At the PBEsol level, Ag2NiSn (space group Fm-3m) (under 6 GPa pressure) shows an electronic DOS in a window of about ±0.2 eV centered on the Fermi energy of 0.461 states/eV per atom and an average Fermi velocity of 7.075 10⁵ m/s.
According to PBEsol, Sr3Ca3Au2Hg2 (space group Amm2) (+2% (001) biaxial strain, out-of-plane dimension fixed) (remark: doubtful) has an electronic DOS in a window of about ±0.2 eV centered on the Fermi energy of 0.570 states/eV per atom.
According to PBEsol, KYCo2O6 (space group P4/mmm) has an electronic DOS in a window of about ±0.2 eV centered on the Fermi energy of 0.664 states/eV per atom, a DOS spin polarization near E_F of -42.61 % and a maximum atom-resolved spin moment of 1.343 μ_B.
At the rSCAN level, NbMoGe2Si2 (space group F222) shows an electronic DOS in a window of about ±0.2 eV centered on the Fermi energy of 0.426 states/eV per atom.
At the r2SCAN level, α-Zr (space group P63/mmc) ((10-10) biaxial strain, ε = +3%) shows an electronic DOS in a window of about ±0.2 eV centered on the Fermi energy of 0.945 states/eV per atom and a mean in-plane normal stress in the tension-positive convention of 5.064 GPa.
According to LDA, Ni (space group Fm-3m) has an electronic DOS in a window of about ±0.2 eV centered on the Fermi energy of 1.625 states/eV per atom, an average Fermi velocity of 2.919 10⁵ m/s, a DOS spin polarization near E_F of -78.18 % and a maximum atom-resolved spin moment of 0.611 μ_B. In experiments on it, the ordered moment is 0.6 μB (fcc, for Ni, 0 K, neutron diffraction).
According to PBEsol, LaPb3 (space group Pm-3m) (remark: doubtful) has an electronic DOS in a window of about ±0.2 eV centered on the Fermi energy of 0.664 states/eV per atom and an average Fermi velocity of 5.247 10⁵ m/s.
At the optB88-vdW level, Pt2Ni2GeSi3 (space group Pm) ((001) biaxial strain, ε = +1.6%) shows an electronic DOS in a window of about ±0.2 eV centered on the Fermi energy of 0.231 states/eV per atom.
At the rev-vdW-DF2 level, WCrSb2Cl2 (space group P-6m2) shows an electronic DOS in a window of about ±0.2 eV centered on the Fermi energy of 0.884 states/eV per atom, a DOS spin polarization near E_F of 51.39 % and a maximum atom-resolved spin moment of 3.596 μ_B.
At the PBE level, Pd3Cu3Sn2 (space group R-3m) shows an electronic DOS in a window of about ±0.2 eV centered on the Fermi energy of 0.318 states/eV per atom.
According to PBEsol, Zr2Ge2SeS (space group P4mm) (remark: doubtful) has an electronic DOS in a window of about ±0.2 eV centered on the Fermi energy of 0.149 states/eV per atom.
According to PBEsol, TaWN2 (space group Pmm2) has an electronic DOS in a window of about ±0.2 eV centered on the Fermi energy of 0.399 states/eV per atom and an average Fermi velocity of 5.077 10⁵ m/s.
According to AM05, SrAg5 (space group P6/mmm) has an electronic DOS in a window of about ±0.2 eV centered on the Fermi energy of 0.397 states/eV per atom.
According to PBE, Pt3Zn3Sn2 (space group Pm) has an electronic DOS in a window of about ±0.2 eV centered on the Fermi energy of 0.411 states/eV per atom.
At the PBEsol level, TiHfSi (space group P63/mmc) (remark: doubtful) shows an electronic DOS in a window of about ±0.2 eV centered on the Fermi energy of 0.359 states/eV per atom.
At the PBE level, anti-NiAs-type NbN shows an electronic DOS in a window of about ±0.2 eV centered on the Fermi energy of 0.205 states/eV per atom and an average Fermi velocity of 4.462 10⁵ m/s.
At the PBEsol level, Pb2HgTe3 (space group Immm) (remark: doubtful) shows an electronic DOS in a window of about ±0.2 eV centered on the Fermi energy of 0.268 states/eV per atom.
According to LDA, Sr2RuNbO6 (space group P4/mmm) (remark: doubtful) has an electronic DOS in a window of about ±0.2 eV centered on the Fermi energy of 0.299 states/eV per atom, a DOS spin polarization near E_F of -2.02 % and a maximum atom-resolved spin moment of 0.549 μ_B.
According to r²SCAN+rVV10, Ni2In3 (space group P-3m1) ((0001) biaxial strain, ε = -2%) has an electronic DOS in a window of about ±0.2 eV centered on the Fermi energy of 0.312 states/eV per atom.
According to PBE+SOC, rock-salt TiC has an electronic DOS in a window of about ±0.2 eV centered on the Fermi energy of 0.149 states/eV per atom.
At the PBE level, rock-salt ZrC shows an electronic DOS in a window of about ±0.2 eV centered on the Fermi energy of 0.153 states/eV per atom, an average Fermi velocity of 5.608 10⁵ m/s, a Voigt–Reuss–Hill shear modulus of 162.3 GPa, an isotropic Young's modulus in the Voigt–Reuss–Hill (VRH) scheme of 391.8 GPa, a C11 of 460.6 GPa and a C12 of 104.2 GPa. Experiment gives ZrC (Fm-3m) a shear modulus of 168 GPa (average shear modulus), a Young's modulus of 410 GPa (cubic), a C11 of 472 GPa (single crystal, 298 K, carbon-deficient, ZrC0.89 to ZrC0.94) and a C12 of 100 GPa (roughly, at room temperature, from phonon dispersion curves).
According to PBE, a two-dimensional (2D) nanosheet of TiBr3 (uniaxial Δa/a_0 = -0.75%, with a the shortest lattice vector) has an electronic DOS in a window of about ±0.2 eV centered on the Fermi energy of 0.441 states/eV per atom, a DOS spin polarization near E_F of 99.92 %, a maximum atom-resolved spin moment of 0.739 μ_B, a strain energy E_s of 0.138 meV per atom and a uniaxial membrane stress (negative in compression) of -0.188 N/m.
According to LDA, TiCo (space group P-6m2) has an electronic DOS in a window of about ±0.2 eV centered on the Fermi energy of 1.320 states/eV per atom and an average Fermi velocity of 2.263 10⁵ m/s.
At the PBE level, Pt2RuTiSi4 (space group Pm) (at 12 GPa) shows an electronic DOS in a window of about ±0.2 eV centered on the Fermi energy of 0.535 states/eV per atom.